Simulation summary

Compound & Space group & System & Method & Theoretical energy band gap [eV] & expt. \\
\hline
CuBiO2 & P21/m & - & HSE06+D3(BJ) & 1.8 & - \\
LaRhSi$_2$ (lanthanum rhodium silicide) & Cmcm & - & vdW-DF3-opt2 & 0.0 & band gap = 0 eV (oC16 (CeNiSi2 type), a metal, no gap) \\
tungsten disulphide & P$\bar{6}$m2 & at 2 GPa & r2SCAN+D3(BJ) & 1.1 & WS2 (P-6m2): optical gap = 2.02 eV (film, 1 layer, photoluminescence band centre) \\
In$_4$P$_2$BiSb & Pmm2 & -1% uniaxial strain parallel to [100] & PBEsol+D3(BJ) & 0.0 & - \\
LiAgAlGaS4 & I-4 & - & DD-r2SCANH & 4.2 & - \\
intermetallic AuCu$_2$Al & F$\bar{4}$3m & - & HSE06 & 0.0 & - \\
intermetallic Mg$_5$Zn & Amm2 & - & HISS & 0.0 & - \\
HfNb$_2$Pd$_{15}$Si$_3$ (hafnium niobium palladium silicide) & Cmmm & +1.6% uniaxial strain parallel to [010] & HSE06 & 0.0 & - \\
Ge$_5$SiC$_4$ & Imm2 & at 9 GPa & GFN1-xTB (tight binding) & 0.0 & - \\
γ-elemental nitrogen & - & at 2 GPa & rVV10 & 5.9 & N2 (Pa-3): optical gap = 8.5 eV (film, 6 K, VUV absorption) \\
MgCd$_2$O$_3$ (magnesium cadmium oxide) & P3m1 & - & HISS & 1.8 & - \\
Cs2Rb2AgAuP2 & C2 & - & PBEsol+D3(BJ) & 1.0 & - \\
carbon disulphide & Pbcn & - & DD-r2SCANH & 5.6 & - \\
AlGaBAs$_2$P & P1 & - & B3PW91 & 1.7 & - \\
La2Pt3Hg3 & Amm2 & -1.6% biaxial strain in the (001) plane & LDA & 0.0 & - \\
Pd6In & R-3 & on the lattice of Au6In & HSEsol & 0.0 & - \\